First-principles data

We ran r2SCAN meta-GGA on Mo$_{2}$SiB$_{2}$ (I-4m2, no. 119) and found that its incompressibility is 277 GPa. When CuPN$_{2}$ (I-42d, no. 122) is calculated with r²SCAN+rVV10, the incompressibility is 227 GPa. We ran r2SCAN meta-GGA on MgNi$_{2}$O$_{3}$(O$_{2}$) (Cmcm, no. 63) and found that its incompressibility is 82 GPa. We ran r2SCAN meta-GGA on FeCoB (Ima2) and found that its incompressibility is 259 GPa. When CsPr$_{5}$Ru$_{9}$Ir$_{3}$Si$_{10}$Bi$_{2}$ (Pmm2, no. 25) is calculated with r2SCAN meta-GGA, the incompressibility is 93 GPa. When Rb$_{2}$Cu$_{2}$HfTe$_{4}$ (P4$_{2}$/mcm, no. 132) is calculated with r2SCAN meta-GGA, the incompressibility is 25 GPa. When Mn$_{4}$AlB$_{5}$ (Cmcm, no. 63) is calculated with r2SCAN meta-GGA, the incompressibility is 161 GPa. When HgRhO$_{2}$ (R-3m, no. 166) is calculated with DFT (PBEsol), the incompressibility is 88 GPa. When NbMo3B5 (I41/amd) is calculated with r2SCAN meta-GGA, the incompressibility is 318 GPa. When Cs$_{2}$PdTe$_{2}$ (C2/m, no. 12) is calculated with r²SCAN+rVV10, the incompressibility is 25 GPa. We ran r2SCAN meta-GGA on AgMg$_{8}$Cd$_{7}$Te$_{16}$ (Pm, no. 6) and found that its incompressibility is 39 GPa. When alpha-dysprosium sesquisulfide is calculated with r2SCAN meta-GGA, the incompressibility is 87 GPa. When lutetium aluminum garnet (Lu$_{3}$Al$_{5}$O$_{12}$) is calculated with r2SCAN meta-GGA, the incompressibility is 194 GPa. In experiments on it, the bulk modulus is 189 GPa (single crystal, from single-crystal elastic constants). When Mn$_{2}$FeRh$_{4}$Sn (Pmmn, no. 59) is calculated with r2SCAN meta-GGA, the incompressibility is 196 GPa. When Ba$_{2}$SrAs$_{4}$ (Fdd2, no. 43) is calculated with r²SCAN+rVV10, the incompressibility is 38 GPa. When BaAc$_{2}$O$_{4}$ (R-3m, no. 166) is calculated with r²SCAN+rVV10, the incompressibility is 98 GPa.